compound & space group & system & method & remark & result & measured \\
\hline
wurtzite aluminum nitride & - & Ge substitutional on Al, substitution level 1/18 & mBJ & - & net spin magnetisation per cell 1 μB; largest atomic spin magnetic moment 0.226 μB & - \\
In2 Mg1 Sb1 & Cm, No. 8 & - & LAK & - & electronic DOS in a window of about ±0.4 eV centered on the Fermi energy 0.277 states/eV per atom & - \\
tetragonal AIS (1 1 0) & - & 4.2 Å slab & HSE06@PBE & - & calculated bandgap 2.98 eV & bulk AgInS2 (tetragonal chalcopyrite, I-42d): band gap 1.87 eV \\
In1 N3 Sc2 (10$\bar{1}$0) & P$\bar{3}$m1, No. 164 & 8.4 Å slab & PET-OMAD-S (machine-learned potential) & - & γ$_{surf}$ 2.90 J/m^2 & - \\
ordered Ta$_{0.5}$Nb$_{0.5}$N & P$\bar{6}$m2, No. 187 & - & DFT-PBE & - & lowest zone-center optical phonon frequency (negative if imaginary) 112.9 cm-1 & - \\
gamma-cesium lead triiodide (0 1 0) & - & 7.3 Å slab & HSEsol & - & valence band maximum below the vacuum level 6.81 eV & CsPbI3 (orthorhombic perovskite, Pnma): ionisation energy 6.25 eV (film, UPS with fitted band onset) \\
Cd2SiGeAs4 & I-4 & neutral Ge vacancy, 32-atom cell, from the pure elements & DFT-PBEsol & - & formation energy 2.79 eV & - \\
Pt1 Se2 Te2 Zr1 & - & atomically thin sheet & DFT (r2SCAN) & doubtful & conduction band minimum below the vacuum level 4.58 eV & - \\
Ge1 Li2 O6 W1 & R$\bar{3}$, No. 148 & - & revPBE & doubtful: it includes the strain energy of another functional's geometry & formation energy per atom -1.82 eV per atom & - \\
TiFe & - & (110) film, about 8 Å thick, with Os for the outermost Fe & DFT-PBEsol & - & calculated bandgap 0.00 eV & - \\
Al1 N4 Ti3 & P3m1, No. 156 & - & DFT-PBE & - & electronic DOS in a window of about ±0.4 eV centered on the Fermi energy 0.549 states/eV per atom & - \\
Al3 Ga1 In2 N6 (10$\bar{1}$0) & P31m, No. 157 & 9.9 Å slab & DFT-PBE & - & valence band maximum below the vacuum level 5.23 eV & - \\
GeSb2STe3 & - & neutral Sb-on-S antisite in a sheet, 28-atom cell, from the pure elements & MACE-MPA-0 (machine-learned potential) & - & formation energy 0.92 eV & - \\
Mn1 Si2 V1 & P2$_{1}$, No. 4 & - & PET-OMat-S (machine-learned potential) & without LO-TO splitting & highest phonon wavenumber at q = 0 (without LO–TO splitting) 465 cm-1 & - \\
sodium hydride (NaH) & Fm$\bar{3}$m, No. 225 & (0 0 1) slab, 12.0 Å slab & HSE06@PBE & - & conduction band minimum below the vacuum level 0.80 eV & - \\
Mo2SSe2Te & P3m1 & V substituting for Mo (next to 3 S and 3 Se), 25% V & PBE+D3(BJ) & doubtful: the moment doesn't fit the electron count, so bands are partly filled on this k-mesh & net spin magnetisation per cell 0.752 μB; largest atomic spin magnetic moment 0.724 μB & - \\